Simulation summary

crystal  symmetry  case  theory  remark  result  measured
ZnCdSe2  P3m1, no. 156  4:4 superlattice  vdW-DF3-opt1  -  calculated band gap E_g 0.44 eV  ZnCdSe2 (alloy, F-43m): band gap = 2.1 eV (experimental value quoted from Adachi's 2009 compilation)
In5AlN6  Cmmm, no. 65  -  PET-OMat-S (machine-learned potential)  without LO-TO splitting  top zone-centre optical mode 556 1/cm  -
Sc2InSb  R-3m, no. 166  -  r2SCAN  -  lowest q = 0 optical phonon frequency ν_opt (minus sign if imaginary) 93.94 1/cm  -
LuCoPO  P4/nmm  +1.5% biaxial strain in the (001) plane  HSE06  -  calculated band gap E_g 0.00 eV  -